DFT-r2SCAN predicts that the (101) surface plane of ScMnB2 (space group Pnma, orthorhombic) has a work function of 3.46 eV.
r2SCAN+rVV10 predicts that Bi8As16O35 (space group P1, triclinic) has a D_calc of 6.19 g/cm3, an energy above the lowest-energy combination of other phases of 34 meV atom⁻¹ and a cohesive energy of 4.18 eV/atom.
DFT-r2SCAN predicts that Sr8O7(O2) (space group C2/c, monoclinic) has a ΔE_f of -2.78 eV/atom.
DFT-r2SCAN gives CsCu5AuP2 (space group P3m1, trigonal) a B_0 of 68 GPa.
DFT-r2SCAN gives LuPuO4 (space group R-3m) a D_calc of 10.91 g/cm3, an energy above the lowest-energy combination of other phases of -26 meV atom⁻¹ and a cohesive energy of 6.63 eV/atom.
DFT-r2SCAN predicts that the (112) surface plane of Ta3Re2 (space group I4/mmm, tetragonal) has a work function of 4.10 eV.
DFT-HSE06 predicts that YN (space group P63/mmc) has a theoretical direct band gap of 1.98 eV and a theoretical E_gap with SO coupling of 1.69 eV. In the lab, YN (Fm-3m) shows a smallest direct gap of 1.45 eV (powder, optical absorption edge) and a band gap of 1.5 eV.
the study of adsorption in HSE06 (starting from r2SCAN's structures) predicts that the (110) surface plane of Ni2ZnAl (space group Fm-3m, cubic) has an E_ads of COOH (HSE06) of -1.29 eV, an E_ads of HCOO (HSE06) of -1.62 eV and a ΔE_ad(COOH) − ΔE_ad(HCOO) from hybrid DFT (HSE06) of 0.33 eV.